crystal  space group  system  method  result  measured
orthorhombic LaGaO3  -  (010) face  r2SCAN meta-GGA  adsorption energy of whole H2 in r2SCAN -0.12 eV  -
rhombohedral FeNi4Pt4Au2  R-3m  -  r2SCAN meta-GGA  volume 14.1 Å³ per atom  -
trigonal K2Tl2V2O7  P-3m1  -  r2SCAN meta-GGA  calculated band gap 2.64 eV  -
orthorhombic Y2AlN  Cmcm  -  r2SCAN meta-GGA  volume 19.4 Å³ per atom  -
cubic Na7TlCl8  Fm-3m  -  r2SCAN+rVV10  energy of formation -2.00 eV per atom  -
monoclinic SrBiTaO4F2  Pc  -  r2SCAN+rVV10  energy of formation -3.01 eV per atom  -
scheelite ScVO4  -  -  G0W0 from r2SCAN  least direct gap by G0W0 from r2SCAN 4.11 eV; excess of the least direct gap over the band gap by G0W0 from r2SCAN 0.00 eV  ScVO4 (I41/amd): optical gap 3.49 eV (77 K, lowest band of the luminescence excitation spectrum)
ScAs  P63/mmc  -  r2SCAN meta-GGA  density 4.80 g/cm³; energy above competing phases 26 meV/atom; cohesive energy 5.02 eV/atom; states at Fermi level 0.13 per eV per atom  ScAs (Fm-3m): cohesive energy 945 kJ/mol (heats of formation)
monoclinic Sn2Nb2O7  C2/c  -  HSE06 hybrid DFT  net moment 0.00 μB per atom  -
orthorhombic Ta14NbSn  Cmmm  -  r2SCAN meta-GGA  bulk modulus 195 GPa  -
trigonal NiPt2Si6  P-3m1  -  r2SCAN meta-GGA  bulk modulus 163 GPa  -
tetragonal BaCdSiTe4  P4/nbm  -  r2SCAN+rVV10  volume 37.6 Å³ per atom  -